First-principles data

InBSb₂ (space group R3m), under 1 GPa pressure by PBEsol -> N(E) within ~0.2 eV of E_F 0.233 states/eV per atom, average band velocity magnitude at E_F 4.935 10⁵ m/s
RuBr₃ (space group P6₃/mcm), ε_biax = -1.2% in the (0001) plane by optB88-vdW -> N(E) within ~0.2 eV of E_F 0.724 states/eV per atom
W₂V₂Se₃Te₅ (space group P3m1), spin-paired calculation by LAK (remark: doubtful: it includes the strain energy of another functional's geometry) -> relative energy vs. FM start 196.9 meV per V atom
Bi₃Mn₂FeO₉ (space group C2/m) by PBE+U -> a-axis lattice constant 17.75 angstrom, cell parameter along the b axis 7.996 angstrom, c lattice constant 5.597 angstrom, interaxial angle β in the conventional cell 106.7 deg
Ti₃AlN (space group Pm-3m) by PBE -> ΔH_f -0.96 eV/atom
WMoS₂Se₂ (space group P-6m2) by r2SCAN -> m_h* (harmonic average over directions) 0.718 m₀
L12 LuGa₃, uniaxial strain ∥ [111]: +4.5% by PET-OMat-S (machine-learned potential) -> atomic volume 19.3 A^3/atom; vs measured: unstrained LuGa3 (Pm-3m): volume = 18.11 Å³/atom (diffraction)
wurtzite InP (space group P6₃mc) by PBEsol -> theoretical VBM–CBM gap 0.64 eV; vs measured: InP (P63mc): band gap = 1.42 eV (nanostructure, 300 K, photoluminescence)
Li₂PbGa (space group P4/mmm) by PET-OMAD-S (machine-learned potential) -> atomic volume 18.5 A^3/atom
Zr4V4W3Re (space group C2/m), +2% uniaxial strain along [100] by PBE -> atomic volume 17.6 A^3/atom
BaSe₃ (space group P-42₁m), uniaxial strain ∥ [100]: -1.5% by LDA -> theoretical E_g (direct) 0.879 eV; vs measured: unstrained BaSe3 (P-421m): smallest direct gap = 1.7 eV (powder, optical absorption edge)
InGa₄AlN₆ (space group Cm) by r2SCAN (remark: without LO-TO splitting) -> highest Γ-point phonon frequency 708 cm⁻¹